First-principles data

| compound | space group | system | method | remark | result | observed |
|---|---|---|---|---|---|---|
| ordered Hf₀.₂₅Zr₀.₇₅O₂ | I4̄2m | - | DFT-PBEsol | - | heat of formation -3.53 eV/atom | - |
| Ge3Sn | P3m1 | - | MACE-MPA-0 (machine-learned potential) | - | atomic volume 26.3 Å³/atom | - |
| Ca₂In | Pnma | +2% biaxial strain in (001), no Poisson relaxation | PBE+D3(BJ) | - | DOS within ~0.4 eV of E_F 0.785 states/eV per atom | - |
| Sc₆Se₂Te₇ | C2/m | - | DFT (LDA) | - | directional harmonic mean hole mass ⟨1/m_h*⟩⁻¹ 0.246 m_e | - |
| In₃Au₅Se₄ | C2/m | - | DFT-PBE | doubtful | DOS within ~0.4 eV of E_F 0.168 states/eV per atom | - |
| Cs₂YAgCl₆ | P4/mmm | P4/mmm atomic arrangement with 67% mixed pairs | optB88-vdW | doubtful: it includes the strain energy of another functional's geometry | ΔE relative to the Fm3̄m configuration 27.75 meV per atom | - |
| Li₇VAs₄ | C2/c | - | DFT-HSE06 | - | calculated minimum direct band gap 1.846 eV | - |
| cinnabar-type mercury selenide | P3₂21 | in the HgS lattice | PBE+D3(BJ) | without LO-TO splitting | ω_max(Γ) 206 1/cm | unstrained HgSe (F-43m): highest zone-centre phonon = 132 cm⁻¹ (far-infrared reflectivity) |
| Ru₅CuAl₆ | Cmmm | ε_[001] = -3.6%, uniaxial | DFT (LDA) | - | DOS within ~0.4 eV of E_F 0.495 states/eV per atom | - |
| GaAlAs2 | P3m1 | - | PET-MAD-S 1.6 (machine-learned potential) | - | incompressibility 67 GPa | - |
| ordered Si₀.₅Ge₀.₂₅Sn₀.₂₅ | P3m1 | ε_[112̄0] = +0.75%, uniaxial | PET-OMAD-S (machine-learned potential) | - | E(ε) − E(0) 0.370 meV per atom; axial stress under uniaxial loading (tensile positive) 0.665 GPa | - |
| BaScSiH | P6̄m2 | - | DFT-PBEsol | - | atomic volume 21.8 Å³/atom | - |
| ZnSnPAs | Pmm2 | ε_[010] = -1%, uniaxial | PET-OMat-S (machine-learned potential) | - | atomic volume 24.6 Å³/atom | - |
| In₂GeSnO₇ | Cm | - | DFT-PBEsol | - | atomic volume 13.7 Å³/atom | - |
| MgTe | F-43m | - | DFT-PBEsol | without LO-TO splitting | ω_max(Γ) 240 1/cm | MgTe (phase not stated): zone-centre TO phonon = 235 cm⁻¹ (300 K, Raman spectroscopy) |
| Ag₂Sb | P4/nmm | - | DFT (LDA) | - | DOS within ~0.2 eV of E_F 0.359 states/eV per atom | - |
| VTaC2 | P4/mmm | - | DFT-PBE | - | heat of formation -0.51 eV/atom | - |
| ordered Si₀.₅Ge₂.₅N₄ | Cc | biaxial ε_∥ = -2.4%, (001) plane | PET-OMat-S (machine-learned potential) | - | E(ε) − E(0) 16.11 meV per atom; mean in-plane normal stress in the tension-positive convention -8.756 GPa | - |
| K₂TaNbO₆ | Fm3̄m | - | DFT-PBEsol | - | calculated VBM–CBM gap 1.77 eV | KTa0.5Nb0.5O3 (alloy): band gap = 3.6 eV |
| W₂AuAl₅ | P4/mmm | +1.5% biaxial strain in (001), no Poisson relaxation | DFT-PBEsol | doubtful | DOS within ~0.2 eV of E_F 0.211 states/eV per atom | - |
| Ga₅AlP₃As₃ | Pmm2 | ε_[001] = -2%, uniaxial | HSE06@PBE | - | calculated VBM–CBM gap 1.77 eV | - |
| HfZrO4 | P-4m2 | +1.5% biaxial strain in the (100) plane | MACE-MPA-0 (machine-learned potential) | - | atomic volume 11.7 Å³/atom | - |
| MgSiTa₂O₈ | P2 | - | DFT-PBEsol | - | arithmetic mean of the Voigt and Reuss shear moduli 95.26 GPa; E_Hill 247.5 GPa; Voigt-Reuss-Hill Poisson ratio ν_VRH 0.299; longitudinal sound velocity v_l (polycrystalline) 6.700 km/s; transverse sound velocity v_t of the polycrystalline aggregate 3.586 km/s | - |
| GaAlB₂N₄ | P3m1 | biaxial ε_∥ = +0.75%, (0001) plane | DFT-PBEsol | - | ε_zz (z normal to the (0001) plane) -0.213 % | - |